Simulation summary

When Cu5Pd4 in No. 71 is calculated with EAM (force field), the volume per atom is 13 A^3/atom.

When AlGaP2 in No. 8 is calculated with MACE-MPA-0 (machine-learned potential), the enthalpy of formation is -0.5 eV per atom.

We ran DFT-PBEsol on KLaHf2O6 in Amm2 and found that its volume per atom is 14 A^3/atom.

We ran DFT (r2SCAN) on Ge4HfMn3Zr in No. 42 (remark: doubtful: it includes the strain energy of another functional's geometry) and found that its enthalpy of formation is -0.4 eV per atom.

We ran SCAN on O6TaTiV in No. 102 (remark: doubtful: it includes the strain energy of another functional's geometry) and found that its enthalpy of formation is -3.1 eV per atom.

We ran hybrid DFT (HSE06) on Nb10Si7 in No. 162 and found that its DOS within ~0.4 eV of EF is 0.376 states/eV per atom, its shear modulus (VRH average) is 118.0 GPa, its polycrystalline Young's modulus (Hill) is 297.3 GPa, its elastic tensor component C11 is 394.2 GPa, its elastic tensor component C12 is 125.4 GPa and its elastic tensor component C13 is 108.9 GPa.

When Cl4Cs2InK in No. 8 is calculated with EV93, the direction-averaged optical dielectric constant is 2.693 and the long-wavelength index of refraction (isotropic average) is 1.641.

When BeCd6Te7 in No. 146 is calculated with DFT-PBEsol, the volume per atom is 32 A^3/atom.

We ran Tersoff (force field) on CSi5 in No. 21 (under biaxial strain of +3% in the (010) plane) and found that its E_strain is 17.92 meV atom⁻¹ and its average of the two in-plane principal stresses (tension taken as positive) is 5.844 GPa.

We ran DFT (r2SCAN) on LaMn3O4 in No. 223 and found that its magnetic moment is 1.5 μ_B/atom.

When O6Pb2ScTa in No. 127 (uniaxially strained by -3% along [100], zero transverse strain) is calculated with hybrid DFT (HSE06), the mean nearest-neighbour (NN) spacing is 2.081 Å, the shortest O nearest-neighbour distance is 1.977 Å and the longest center-to-vertex distance in the O coordination polyhedron is 2.141 Å.

We ran PBEsol+SOC on Hf2MoPt in No. 123 and found that its DOS within ~0.2 eV of EF is 0.708 states/eV per atom and its average Fermi velocity is 3.922 10⁵ m/s.

We ran DFT (r2SCAN) on orthorhombic silver aluminate (under biaxial strain of +1% in the (001) plane) and found that its volume per atom is 13 A^3/atom. As measured, unstrained AgAlO2 (Pna21) has a volume of 12.73 Å³/atom (diffraction).

When Fe3MnNi3Pt in No. 44 (under biaxial strain of -1% in the (001) plane) is calculated with vdW-DF2, the magnetic moment is 1.6 μ_B/atom.

When V3W5 in No. 229 (-2.4% uniaxial deformation along [111]) is calculated with MS-B86bl, the calculated energy band gap is 0.0 eV.

We ran DFT (r2SCAN) on In3AlSb4 in P2/m (+3.6% shear strain between [100] and [010]) and found that its DOS within ~0.2 eV of EF is 0.587 states/eV per atom, its E_strain is 2.570 meV atom⁻¹ and its shear stress component is 0.824 GPa.